First-principles data

Compound & Symmetry & Case & Functional & Remark & Computed band gap [eV] & lab value \\
\hline
K$_4$AgAuBi$_2$ & #12 & - & HSE06@PBE & - & 1.32 & - \\
YPtBi & #216 & - & HSE06 & - & 0.00 & - \\
antifluorite Mg$_2$Ge & - & - & PBEsol & doubtful: the gap is so narrow that the bands may be crossed or inverted & 0.07 & band gap = 0.53 eV (300 K, indirect) \\
CdI2-type PtO$_2$ & - & - & PBE0@PBE & - & 3.55 & PtO2 (P-3m1): band gap = 1.3 eV (film, optical) \\
ZnSiN$_2$ & #160 & - & PBE & - & 0.58 & - \\
PdAu$_2$ & #63 & (001) surface, thickness t = 4.1 Å & LDA & - & 0.00 & - \\
Ca$_2$SnO$_4$ & #55 & (010) surface, thickness t = 14.5 Å & PBEsol & - & 2.72 & bulk Ca2SnO4 (Pbam): band gap = 5.05 eV \\
BiSbS$_3$ & - & atomically thin sheet & HSE06 & - & 1.28 & - \\